First-principles data

- Au2CuSn in #160: r2SCAN+D3(BJ)-ATM volume 18.7 Å³ per atom
- YScGe2O7 in C2: MACE-MPA-0+D3(BJ) (machine-learned potential) volume 13.3 Å³ per atom
- Hf2Ti2O in #123: BEEF-vdW volume 16.3 Å³ per atom
- AuCrO2 in #194: MACE-MPA-0 (machine-learned potential) (remark: not the ground state) volume 12.7 Å³ per atom
- Li4AgCl5 in R3m, +2% uniaxial strain along [1-100]: PET-MAD-S 1.6 (machine-learned potential) volume 21.8 Å³ per atom
- Mo2NiRh in Cmmm: DFT (LDA) volume 13.3 Å³ per atom
- zincblende BeS in #216, -1.5% biaxial strain in the (001) plane: PET-OMat-S (machine-learned potential) volume 14.2 Å³ per atom
- ordered Mg0.75Zn0.25O in #47, +1.2% biaxial strain in the (001) plane: vdW-DF2 volume 10.4 Å³ per atom
- Zr2SSeTe2 in #44: DFT (PBEsol) volume 27.9 Å³ per atom
- rocksalt ScN in #225, +4.5% uniaxial strain along [111]: SOGGA volume 11.5 Å³ per atom [experiment: unstrained ScN (Fm-3m): volume 11.46 Å³/atom (diffraction)]
- CeHI2 in P63/mmc: r2SCAN+D3(BJ) volume 28.9 Å³ per atom
- BaIrNiCu in R3m: r2SCAN+rVV10 volume 20.7 Å³ per atom
- Cu7Ge in #225: vdW-DF3-opt1 volume 11.8 Å³ per atom
- In4PAsSb2 in #115: rSCAN volume 30.8 Å³ per atom
- KCuCdS2 in #67: hybrid DFT (HSE06) volume 25.3 Å³ per atom
- Ca2CN2F2 in #164: B1WC volume 13.9 Å³ per atom